Computed values

optB88-vdW run on MgZr₂Ti intermetallic (P4/mmm) finished: wavenumber of the lowest-lying optical phonon at the Brillouin zone centre (negative if imaginary) = 108.0 1/cm
GGA-PBEsol run on HfGeO₄ (Cmmm) finished: polycrystalline transverse sound velocity = 3.794 km s⁻¹, Debye temperature ΘD from the average sound velocity = 566.4 K
r²SCAN run on ordered Cs₂NaP₀.₅As₀.₅ (P-6m2) finished: formation energy per atom = -0.4 eV atom⁻¹
GGA-PBEsol run on cobalt bismuth sulfide CoBiS (Pmn2₁) finished: formation energy per atom = -0.3 eV atom⁻¹
GGA-PBEsol run on francium potassium thallium chloride Fr₂KTl₃Cl₆ (Amm2) finished: atomic volume = 36 Å³/atom
LAK run on titanium nitride TiN (P-6m2) finished: electronic density of states near the Fermi level (within about 0.2 eV) = 0.250 states/eV per atom, average electron speed at the Fermi level = 3.321 10⁵ m/s, spin polarization near EF = 5.52 %, max. atomic spin moment ms = 0.725 μB
PET-OMat-S (machine-learned potential) run on chromium nitride Cr₃N (P6₃22), biaxially strained by -1.5% in the (0001) plane finished: strain energy Es = 5.571 meV/atom, average in-plane normal stress (+ tensile, − compressive) = -6.071 GPa
LDA run on ordered Sn₀.₆Ge₀.₂Si₀.₂ (R3m) (remark: without LO-TO splitting) finished: maximum zone-center phonon frequency (no LO-TO splitting) = 359 1/cm
vdW-DF2 run on scandium nickel silicide Sc₂Ni₂Si (Immm) finished: electronic density of states near the Fermi level (within about 0.2 eV) = 0.828 states/eV per atom
OFR2 run on Pd₂Ni intermetallic (I4/mmm), +1% strain applied along the [001] axis finished: electronic density of states near the Fermi level (within about 0.2 eV) = 1.182 states/eV per atom, average electron speed at the Fermi level = 3.322 10⁵ m/s, spin polarization near EF = -69.83 %, max. atomic spin moment ms = 0.922 μB
HSE run on cesium zirconium chloride Cs₂ZrCl₆ (P-3m1), +1.5% strain applied along the [1-100] axis finished: atomic volume = 33 Å³/atom; vs experiment: unstrained Cs2ZrCl6 (Fm-3m): volume 31.31 Å³/atom (diffraction)
HSE run on Ga₃BP₃Sb (Amm2) finished: Γ-point frequency of the computational cell's topmost phonon branch = 627.3 1/cm
PET-OMat-S (machine-learned potential) run on CaNiZnAl2 (I4mm) finished: formation energy per atom = -0.4 eV atom⁻¹
GGA-PBEsol run on MnCo₂Pb₃ intermetallic (Cmmm), at the lattice parameters of MnCo₂Sn₃ finished: wavenumber of the lowest-lying optical phonon at the Brillouin zone centre (negative if imaginary) = 62.44 1/cm
HSE run on Sr₂SbCl (R-3m) finished: atomic volume = 35 Å³/atom
SevenNet-0 (machine-learned potential) run on ordered Ba₀.₅Sr₀.₅As (P-6m2) finished: B0 = 40 GPa